crystal  symmetry  case  functional  remark  result  observed
Al2S3 (aluminium sulfide)  C2/m  lattice fixed to that of Ga2S3  rVV10  -  calculated lowest direct band-gap energy E_dir 1.993 eV  unstrained Al2S3 (P61): band gap 4.1 eV
GaAlSc2  Fm-3m  -  LDA  -  near-Fermi-level density of states (DOS, window half-width ≈ 0.2 eV) 0.393 states/eV per atom; average vF 3.074 10⁵ m/s; G_VRH 39.34 GPa; aggregate Young's modulus Y (VRH) 102.7 GPa; elastic stiffness c11 101.2 GPa; elastic stiffness c12 81.18 GPa  -
BiBa4AsO8  Cmmm  -  r2SCAN  -  calculated lowest direct band-gap energy E_dir 2.349 eV  -
MoSrF6  P312  -0.8% isotropic strain within the (11-20) plane  PET-OMat-S (machine-learned potential)  -  lowest ω_opt(Γ) (< 0 if imaginary) 58.74 cm-1  -
Mo2SrBaO8  Pm  +0.8% isotropic strain within the (100) plane  PBEsol  -  strain-induced change in total energy 0.310 meV/atom; mean in-plane stress σ∥ (positive = tensile) 0.388 GPa  -
AlGa4InAs6  P3m1  -  PBEsol  -  lowest ω_opt(Γ) (< 0 if imaginary) 32.12 cm-1; average lattice thermal conductivity at 300 K 16.44 W m-1 K-1; phonon thermal conductivity perpendicular to the c-axis at 300 K 19.26 W m-1 K-1; isotopically pure lattice thermal conductivity κ_pure at 300 K, averaged over x, y and z 16.60 W m-1 K-1  -
In3Al3NP5  P3m1  -  LDA  -  V/N 20.7 Å³ per atom  -
HfBaAs2  R-3m  -  PBEsol  -  bulk modulus 70 GPa  -
CdBa2B2O6  C2/m  -  PBEsol  -  calculated bandgap energy 3.27 eV  -
Sr2RbO6At  R-3  -  r2SCAN  -  a-axis lattice constant 6.409 angstrom; c-axis lattice parameter 14.95 angstrom; crystal density 5.308 g cm⁻³; average distance from each atom to its closest neighbor 2.170 angstrom  -
Pb4Cd2SeTe5  P3m1  -  HSE06  -  calculated bandgap energy 0.51 eV  -
In2O3  Pbcn  -3% biaxial strain in the (010) plane  PET-OMat-S (machine-learned potential)  -  V/N 12.4 Å³ per atom  unstrained In2O3 (R-3c): volume 12.61 Å³/atom (diffraction)
Nb2HfO7  Pa-3  -  PBEsol  -  V/N 19.5 Å³ per atom  -
CuNiTe  F-43m  pressure: 15 GPa  HSE06  without LO-TO splitting  highest Γ-point phonon frequency 268 cm-1  -
V2WTaS8  P3m1  -  HSE06+D3(BJ)  -  E_form -1.13 eV atom⁻¹  -
Sn4SiGe3  Cm  uniaxially strained by +1% along [001], zero transverse strain  SevenNet-0+D3(BJ) (machine-learned potential)  -  strain-induced change in total energy 0.553 meV/atom; tension-positive uniaxial stress 0.611 GPa  -
GaAu3Sb2  I4/mmm  -  PET-OMat-S (machine-learned potential)  -  E_form -0.07 eV atom⁻¹  -
MnKCsF2Cl4  I-4m2  -  HSE06  -  highest Gamma-point phonon wavenumber of the calculated cell 642.1 cm-1; largest local magnetic moment (spin contribution) 2.828 μB  -
Al4N3P  P3m1  on the lattice of Ga4N3P  r2SCAN  -  near-Fermi-level density of states (DOS, window half-width ≈ 0.2 eV) 0.040 states/eV per atom  -
Pd8TeS  P-4  -  PBEsol  without LO-TO splitting  highest Γ-point phonon frequency 290 cm-1  -
Hg2CuBS4  I-4  uniaxially strained by +1.5% along [100], zero transverse strain  PET-OMat-S (machine-learned potential)  without LO-TO splitting  highest Γ-point phonon frequency 573 cm-1  -
In3Al3GaSbAs6  Cm  -  evGW@r²SCAN  -  calculated bandgap energy 1.17 eV  -
AsSBr  P21/m  -  r²SCAN+D3(BJ)  -  lowest ω_opt(Γ) (< 0 if imaginary) -48.35 cm-1  -
Cu2NaTlSe2  P-3m1  -  HSE06  doubtful: it includes the strain energy of another functional's geometry  E_form -0.57 eV atom⁻¹  -